Calculated properties

1. BaCuAl3 in I4mm: PET-OMat-S (machine-learned potential) shear modulus (Hill average) 31.26 GPa, Young's modulus (Hill average) 78.19 GPa, elastic constant C11 95.11 GPa, elastic constant C12 19.64 GPa, elastic constant C13 42.60 GPa, elastic constant C33 70.74 GPa
2. Lu2O2Te in P-3m1: MACE-MPA-0 (machine-learned potential) shear modulus (Hill average) 54.74 GPa, Young's modulus (Hill average) 137.4 GPa, elastic constant C11 159.7 GPa, elastic constant C12 58.23 GPa, elastic constant C13 56.05 GPa, elastic constant C33 182.1 GPa
3. SrSn3Se4 in Cmmm: PBEsol shear modulus (Hill average) 27.42 GPa, Young's modulus (Hill average) 70.15 GPa, Poisson's ratio (Hill average) 0.279, longitudinal speed of sound in a polycrystal 3.947 km/s, transverse speed of sound in a polycrystal 2.184 km/s, elastic Debye temperature 240.2 K
4. CoAuNi in I4mm: EAM (force field) shear modulus (Hill average) 38.16 GPa, Young's modulus (Hill average) 105.6 GPa, elastic constant C11 207.1 GPa, elastic constant C12 113.9 GPa, elastic constant C13 144.4 GPa, elastic constant C33 151.6 GPa
5. Zn4CdTe5 in Imm2: Stillinger-Weber (force field) shear modulus (Hill average) 20.50 GPa, Young's modulus (Hill average) 54.22 GPa, Poisson's ratio (Hill average) 0.322, longitudinal speed of sound in a polycrystal 3.699 km/s, transverse speed of sound in a polycrystal 1.895 km/s, elastic Debye temperature 204.7 K
6. ScAsS4 in P-1: rVV10 shear modulus (Hill average) 14.72 GPa, Young's modulus (Hill average) 36.95 GPa, highest zone-centre vibration of the computed cell 412.8 cm⁻¹, Poisson's ratio (Hill average) 0.256
7. PdKCsI3Cl in Pm: PBEsol shear modulus (Hill average) 5.11 GPa, Young's modulus (Hill average) 13.05 GPa, highest zone-centre vibration of the computed cell 278.0 cm⁻¹, energy of mixing from CsKPdCl4 and CsKPdI4 in the Pmmm structure 2.913 meV/atom, Poisson's ratio (Hill average) 0.276, longitudinal speed of sound in a polycrystal 2.023 km/s
8. Ga2InSb2P in Cmc21: PET-OMAD-S (machine-learned potential) shear modulus (Hill average) 27.07 GPa, Young's modulus (Hill average) 69.34 GPa, highest zone-centre vibration of the computed cell 337.2 cm⁻¹, energy of mixing from InGa2P3 and InGa2Sb3 in the Cmc21 structure 32.18 meV/atom, Poisson's ratio (Hill average) 0.281, Vickers hardness (empirical estimate) 4.088 GPa
9. WTa3As4 in C2: PET-OMAD-S (machine-learned potential) shear modulus (Hill average) 93.37 GPa, Young's modulus (Hill average) 240.4 GPa, Poisson's ratio (Hill average) 0.287, longitudinal speed of sound in a polycrystal 4.958 km/s, transverse speed of sound in a polycrystal 2.709 km/s, elastic Debye temperature 351.6 K
10. AlSr3PO3 in P63/mmc: SevenNet-0 (machine-learned potential) shear modulus (Hill average) 20.24 GPa, Young's modulus (Hill average) 51.89 GPa, elastic constant C11 77.52 GPa, elastic constant C12 38.24 GPa, elastic constant C13 17.44 GPa, elastic constant C33 62.80 GPa
11. Hf2WIn in P4/mmm: PET-OMat-S (machine-learned potential) shear modulus (Hill average) 56.14 GPa, Young's modulus (Hill average) 145.8 GPa, elastic constant C11 195.9 GPa, elastic constant C12 94.92 GPa, elastic constant C13 100.2 GPa, elastic constant C33 129.8 GPa
12. BiK2Cs in Fm-3m: r2SCAN shear modulus (Hill average) 8.90 GPa, Young's modulus (Hill average) 21.72 GPa, elastic constant C11 21.26 GPa, elastic constant C12 8.79 GPa, elastic constant C44 11.30 GPa
13. CsCl-type YZn: PET-OMAD-S (machine-learned potential) shear modulus (Hill average) 30.30 GPa, Young's modulus (Hill average) 77.68 GPa, elastic constant C11 83.12 GPa, elastic constant C12 47.38 GPa, elastic constant C44 43.16 GPa, Poisson's ratio (Hill average) 0.282 [experiment: C11 = 94 GPa, C12 = 46.5 GPa (single crystal, single-crystal measurement), C44 = 47.3 GPa (single crystal, single-crystal measurement)]
14. Ta2NbC2 in R-3m: PET-OMAD-S (machine-learned potential) shear modulus (Hill average) 124.1 GPa, Young's modulus (Hill average) 318.0 GPa, elastic constant C11 417.2 GPa, elastic constant C12 117.1 GPa, elastic constant C13 176.2 GPa, elastic constant C33 412.8 GPa
15. Rb2MnCl4Br2 in I4/mmm: PET-OMat-S (machine-learned potential) shear modulus (Hill average) 4.98 GPa, Young's modulus (Hill average) 12.95 GPa, elastic constant C11 18.79 GPa, elastic constant C12 6.17 GPa, elastic constant C13 7.90 GPa, elastic constant C33 15.20 GPa
16. GaIn5Co4Mn2 in I4/mmm: SevenNet-l3i5 (machine-learned potential) shear modulus (Hill average) 23.63 GPa, Young's modulus (Hill average) 66.05 GPa, highest zone-centre vibration of the computed cell 210.8 cm⁻¹, energy of mixing from MnCo2Ga3 and MnCo2In3 in the P4/mmm structure 17.14 meV/atom, Poisson's ratio (Hill average) 0.397, longitudinal speed of sound in a polycrystal 3.983 km/s
17. Bi2Ba2O2Se3 in C2/m: PBEsol shear modulus (Hill average) 23.37 GPa, Young's modulus (Hill average) 59.18 GPa, Poisson's ratio (Hill average) 0.266, longitudinal speed of sound in a polycrystal 3.268 km/s, transverse speed of sound in a polycrystal 1.845 km/s
18. GaB5P6 in P31m: PET-MAD-S 1.6 (machine-learned potential) shear modulus (Hill average) 125.5 GPa, Young's modulus (Hill average) 295.4 GPa, highest zone-centre vibration of the computed cell 786.7 cm⁻¹, energy of mixing from GaP and BP in the P63mc structure 97.32 meV/atom, Poisson's ratio (Hill average) 0.176, Vickers hardness (empirical estimate) 18.96 GPa
19. Hf4Si3Ge in Pm: PET-OMat-S (machine-learned potential) shear modulus (Hill average) 83.04 GPa, Young's modulus (Hill average) 208.9 GPa, highest zone-centre vibration of the computed cell 385.0 cm⁻¹, energy of mixing from HfSi and HfGe in the Pnma structure 7.636 meV/atom, Poisson's ratio (Hill average) 0.258, longitudinal speed of sound in a polycrystal 4.962 km/s
20. LiNa2Sb in P63/mmc: PET-OMat-S (machine-learned potential) shear modulus (Hill average) 16.44 GPa, Young's modulus (Hill average) 39.38 GPa, elastic constant C11 49.29 GPa, elastic constant C12 10.34 GPa, elastic constant C13 8.28 GPa, elastic constant C33 43.61 GPa
21. Cs3Fr3H2F4 in C2/m: PET-MAD-S 1.6 (machine-learned potential) shear modulus (Hill average) 10.02 GPa, Young's modulus (Hill average) 25.40 GPa, highest zone-centre vibration of the computed cell 614.2 cm⁻¹, energy of mixing from Fr3HF2 and Cs3HF2 in the P-3m1 structure -5.181 meV/atom, Poisson's ratio (Hill average) 0.268, longitudinal speed of sound in a polycrystal 2.443 km/s
22. CdMgSe2 in Cm: PBEsol shear modulus (Hill average) 14.47 GPa, Young's modulus (Hill average) 39.58 GPa, highest zone-centre vibration of the computed cell 290.1 cm⁻¹, energy of mixing from CdSe and MgSe in the P63mc structure 2.915 meV/atom, Poisson's ratio (Hill average) 0.367, longitudinal speed of sound in a polycrystal 3.917 km/s
23. SnZnCu2S2Se2 in C2: SevenNet-l3i5 (machine-learned potential) shear modulus (Hill average) 20.39 GPa, Young's modulus (Hill average) 55.15 GPa, Poisson's ratio (Hill average) 0.353, longitudinal speed of sound in a polycrystal 4.227 km/s, transverse speed of sound in a polycrystal 2.017 km/s, elastic Debye temperature 240.7 K
24. Cd3MgGe2O8 in R-3m: PET-OMat-S+D3(BJ) (machine-learned potential) shear modulus (Hill average) 56.29 GPa, Young's modulus (Hill average) 149.7 GPa, elastic constant C11 211.9 GPa, elastic constant C12 104.1 GPa, elastic constant C13 109.0 GPa, elastic constant C33 251.0 GPa
25. AlCd2NO2 in Cmc21: SevenNet-l3i5 (machine-learned potential) shear modulus (Hill average) 39.71 GPa, Young's modulus (Hill average) 107.2 GPa, Poisson's ratio (Hill average) 0.349, longitudinal speed of sound in a polycrystal 5.468 km/s, transverse speed of sound in a polycrystal 2.630 km/s, elastic Debye temperature 362.2 K
26. TlCaO6Br in P312: PBEsol shear modulus (Hill average) 34.83 GPa, Young's modulus (Hill average) 92.39 GPa, elastic constant C11 184.2 GPa, elastic constant C12 113.3 GPa, elastic constant C13 43.60 GPa
27. AlCa3 in Pm-3m: PET-OMat-S (machine-learned potential) shear modulus (Hill average) 10.49 GPa, Young's modulus (Hill average) 27.52 GPa, elastic constant C11 28.47 GPa, elastic constant C12 22.48 GPa, elastic constant C13 22.36 GPa, elastic constant C33 28.63 GPa